Computed values

According to DFT-r2SCAN, lanthanum platinum aluminum germanide (La2Pt3AlGe4) in P-4m2 has a volume per atom of 19.6 Å^3/atom.
At the DFT-r2SCAN level, thallium silver fluoride (TlAgF3) in Pm-3m shows a volume per atom of 16.4 Å^3/atom.
At the DFT-r2SCAN level, cobalt platinum nitride (Co3PtN) in Pm-3m shows a volume per atom of 10.9 Å^3/atom.
According to DFT-r2SCAN, CaIrGe in P21/c has a volume per atom of 19.9 Å^3/atom.
According to DFT-r2SCAN, intermetallic Pt3Cd in Cmmm has a volume per atom of 16.0 Å^3/atom.
According to r²SCAN+U, sodium indium plutonium bromide (Na2InPuBr6) in R3 has a volume per atom of 34.1 Å^3/atom.
At the DFT-r2SCAN level, intermetallic Fe7Ga3 in C2/m shows a volume per atom of 12.4 Å^3/atom.
According to DFT-r2SCAN, intermetallic TaCoCuAl in F-43m has a volume per atom of 13.3 Å^3/atom.
At the DFT-r2SCAN level, intermetallic ZrTaV4 in F-43m shows a volume per atom of 15.7 Å^3/atom.
According to DFT-r2SCAN, intermetallic Ca5Ga3 in I4/mcm has a volume per atom of 29.1 Å^3/atom.
According to DFT-r2SCAN, tin(IV) oxide in I4/m has a volume per atom of 15.1 Å^3/atom. Experiment gives SnO2 (P42/mnm) a volume of 11.97 Å³/atom (diffraction).
According to r²SCAN+U, iron technetium fluoride (FeTcF6) in P-1 has a volume per atom of 13.1 Å^3/atom.
At the DFT-r2SCAN level, lithium silver oxide (LiAgO) in I4/mmm shows a volume per atom of 13.2 Å^3/atom.
According to DFT-r2SCAN, intermetallic LaY3Co2 in C2/m has a volume per atom of 26.5 Å^3/atom.
According to r²SCAN+rVV10, cesium potassium bromide (Cs2KBr3) in P-3m1 has a volume per atom of 42.7 Å^3/atom.
According to DFT-r2SCAN, intermetallic CrRh5 in Cmmm has a volume per atom of 13.6 Å^3/atom.
At the DFT-r2SCAN level, intermetallic Y2Sn in Pnma shows a volume per atom of 28.3 Å^3/atom.
According to r²SCAN+rVV10, CsAu2UI8 in C2/m has a volume per atom of 42.3 Å^3/atom.
At the r²SCAN+rVV10 level, C4H8F4O2Te in C2/c shows a volume per atom of 9.4 Å^3/atom. As measured, C4H8F4O2Te (C2/c) has a volume of 9.97 Å³/atom (100 K, diffraction).
According to r²SCAN+U, K3Cr(PO4)2 in C2/m has a volume per atom of 13.2 Å^3/atom.
According to DFT-r2SCAN, NaTi2N3 in Cmcm has a volume per atom of 12.2 Å^3/atom.
At the r²SCAN+rVV10 level, cesium uranium sulfide (CsU2S4) in P2/m shows a volume per atom of 33.5 Å^3/atom.
At the r²SCAN+rVV10 level, C16H12F4N2 in P21/c shows a volume per atom of 9.5 Å^3/atom.
At the DFT-r2SCAN level, intermetallic Mg2Rh3Sn2 in R3m shows a volume per atom of 17.4 Å^3/atom.
At the DFT-r2SCAN level, intermetallic RuPtAl2 in Fm-3m shows a volume per atom of 13.6 Å^3/atom.
According to DFT-r2SCAN, Cr4InGeN2 in P-6m2 has a volume per atom of 12.8 Å^3/atom.
At the DFT-r2SCAN level, intermetallic NbPt6Cu in P4/mmm shows a volume per atom of 15.0 Å^3/atom.
According to DFT-r2SCAN, NaTl2AsO4 in P21/m has a volume per atom of 17.4 Å^3/atom.
At the r²SCAN+U level, mercury plutonium vanadium oxide (HgPuV2O8) in C2/m shows a volume per atom of 16.9 Å^3/atom.
According to r²SCAN+U, Sr4Nb3VO12 in Im-3m has a volume per atom of 12.9 Å^3/atom.
At the r²SCAN+rVV10 level, FrYPo2 in P63/mmc shows a volume per atom of 42.2 Å^3/atom.
According to DFT-r2SCAN, francium bismuth fluoride (FrBiF6) in R-3 has a volume per atom of 19.6 Å^3/atom.